DFT results

r2SCAN+D3(BJ)-ATM gives the (0 1 0) surface plane of monoclinic sodium lithium rhodium oxide (Na₂LiRh₃O₆) (C2/m, No. 12) (14.1 Å thick) a CBM depth below vacuum of 3.44 eV.

PBEsol gives a (110) film of Ni2ZnGa (about 8 Å thick) a computed band gap E_g of 0.00 eV.

MACE-MPA-0 (machine-learned potential) predicts that cubic molybdenum gallium selenide (Mo₄GaSe₈) (F4̄3m, No. 216) has a cell volume per atom of 21.0 Å³/atom. When Mo4GaSe8 (F-43m) is measured, the volume is 20.20 Å³/atom (100 K, diffraction).

SevenNet-0 (machine-learned potential) gives triclinic Li₂Al₂SiGe₃O₁₂ (P1, No. 1) a transverse sound velocity v_t of the polycrystalline aggregate of 3.747 km/s and a Θ_D (elastic) of 563.8 K.

PBE predicts that monoclinic scandium aluminum nitride (ScAlN₂) (Cm, No. 8) has an average distance between Al and its 4 nearest neighbours of 1.916 Å and an average distance between Sc and its 4 nearest neighbours of 2.117 Å.

PBEsol gives the (001) surface of tetragonal CsO2 (I4/mmm) (7.1 Å film) a DOS within ~0.2 eV of E_F of 2.176 states/eV per atom.

PBE gives the (1 1 1) surface plane of cubic calcium osmium hydride (Ca₂OsH₆) (Fm3̄m, No. 225) (16.5 Å thick) a CBM depth below vacuum of 1.17 eV.

HSE06@PBE predicts that NaAuF4 (I4/mcm) has a computed width of the largest electronic gap close to E_F of 4.101 eV and a computed energy gap between occupied and unoccupied states of 4.101 eV.

PET-OMat-S (machine-learned potential) predicts that the (0 0 1) surface plane of orthorhombic tantalum niobium carbide (Ta₂NbC₃) (Immm, No. 71) (14.3 Å thick) has a surface energy γ of 2.91 J m⁻².

r²SCAN gives a neutral silver antisite on the gallium site in chalcopyrite silver gallium sulfide (I4̄2d, No. 122) (supercell size: 32 atoms) (remark: doubtful: the moment doesn't fit the electron count, so bands are partly filled on this k-mesh) a net μ_spin per cell of 1.135 μB and a largest atomic spin magnetic moment of 0.110 μB.

HSE06@PBE gives the (001) surface of AlAs (Pa-3) (7.0 Å film) a computed direct gap E_g,dir of 2.737 eV. In the lab, bulk AlAs (F-43m) shows a smallest direct gap of 2.9 eV (300 K).

PBEsol gives a neutral beryllium-site vacancy in alpha-beryllium sulfate (pure-element reservoirs, 30-atom supercell) a ΔE_f of 9.30 eV.

AM05 predicts that Ta substituting for Cr in CrSi2 (I4/mmm) (1 in 9) has a DOS within ~0.4 eV of E_F of 0.237 states/eV per atom.

HSE06@PBE gives the (112̄0) surface plane of trigonal Ga₂PAs (P3m1, No. 156) (3.9 Å thick) a computed band gap E_g of 2.58 eV. Measurements on bulk GaP0.5As0.5 (alloy, F-43m) find a band gap of 2.05 eV.

LDA gives V substituting for W in a sheet of WS2 (14.3% V) a work function of 5.93 eV.

PBE gives gallium phosphide (GaP) a maximum zone-centre vibrational frequency of the computational cell of 348.5 cm⁻¹.

r²SCAN gives the (0 0 1) surface plane of perovskite sodium magnesium fluoride (Pnma, No. 62) (5.4 Å thick) a surface energy γ of 0.74 J m⁻².

r²SCAN predicts that a (100) film of WMoSi4 (about 8 Å thick ({001} on the underlying tetragonal axes)) has a DOS within ~0.2 eV of E_F of 0.416 states/eV per atom.

PBE gives the (101̄0) surface plane of rhombohedral Li-Mg-Ag-Zn compound Li₂MgAg₄Zn (R3̄m, No. 166) (3.9 Å thick) a surface energy γ of 0.80 J m⁻².

HSE06@PBE gives the (1 1 0) surface plane of indium phosphide (InP) (12.6 Å thick) a computed band gap E_g of 1.60 eV. In experiments on bulk InP (zincblende, F-43m), the band gap is 1.34 eV (300 K, direct).

PBE gives the (111) surface of L12 Ni3Pt (Pm-3m) (4.2 Å film) (remark: doubtful: it includes the strain energy of another functional's geometry) a surface energy γ of 1.74 J m⁻².

PBEsol predicts that a lead dopant on a vanadium site in rhombohedral vanadium(III) oxyfluoride (VOF) (R3̄m, No. 166) (1/8 substitution) has a substitution energy of 2.43 eV.

PBEsol gives a neutral zinc-site vacancy in tetragonal Zn₂SSe (P4̄m2, No. 115) (-0.8% biaxial strain in the (001) plane, 32-atom supercell) (remark: doubtful: the moment doesn't fit the electron count, so bands are partly filled on this k-mesh) a net μ_spin per cell of 0.759 μB and a largest atomic spin magnetic moment of 0.124 μB.

rev-vdW-DF2 predicts that the (101̄0) surface plane of trigonal molybdenum chromium carbide (MoCrC₂) (P3̄m1, No. 164) (4.9 Å thick) (remark: doubtful) has a DOS within ~0.2 eV of E_F of 0.884 states/eV per atom.

PBEsol gives the (0 0 1) surface plane of monoclinic palladium nickel silicide (PdNiSi₂) (P2₁, No. 4) (4.6 Å thick) a surface energy γ of 0.90 J m⁻².

PET-MAD-S 1.6 (machine-learned potential) predicts that tetragonal hafnium tantalum carbide (HfTaC₂) (P4/mmm, No. 123) has a bulk elastic modulus of 241 GPa.

r²SCAN gives a bismuth dopant on a strontium site in tetragonal strontium zinc nitride (Sr₂ZnN₂) (I4/mmm, No. 139) (1/10 substitution) a cell length a of 3.822 Å, a c of 12.95 Å, a mean distance between the dopant and its 5 nearest neighbours of 2.749 Å and a relative variation of the volume per atom of -0.819 %.

PBE+D3(BJ) gives the (112̄0) surface plane of hexagonal Sb₂InP₃ (P6̄m2, No. 187) (9.2 Å thick) (remark: doubtful: it includes the strain energy of another functional's geometry) a surface energy γ of 0.45 J m⁻².

HSE06@PBE predicts that a two-dimensional crystal of monoclinic BiSb₃Se₆ (Cm, No. 8) (1-layer) has a CBM depth below vacuum of 4.70 eV.

LDA predicts that a fluorine dopant on a nitrogen site in cubic zirconium nitride (1/16 substitution) (remark: doubtful: it includes the strain energy of another functional's geometry) has a substitution energy of 0.62 eV.

MACE-MPA-0+D3(BJ) (machine-learned potential) predicts that the (0001) surface plane of rh-indium oxide (14.5 Å thick) has a surface energy γ of 1.47 J m⁻².

HSE03 predicts that monoclinic GaNbS₂Se₂ (Pm, No. 6) has a computed band gap E_g of 0.37 eV.